Compound & Space group & System & observed & Method & Mean atomic volume [Å^3/atom] \\
\hline
Ga1 Li2 & Cmcm & - & volume 15.83 Å³/atom (diffraction) & LDA & 14.3 \\
Hf2S & P63/mmc & -0.8% biaxial strain in the (0001) plane & - & SevenNet-l3i5 (machine-learned potential) & 19.4 \\
orthorhombic MgGeN2 & Pna21 & -1.5% biaxial strain in the (001) plane & - & PET-OMAD-S (machine-learned potential) & 11.6 \\
hafnia (HfO2) & I4/m & - & HfO2 (P21/c): volume 11.53 Å³/atom (diffraction) & PBEsol & 14.0 \\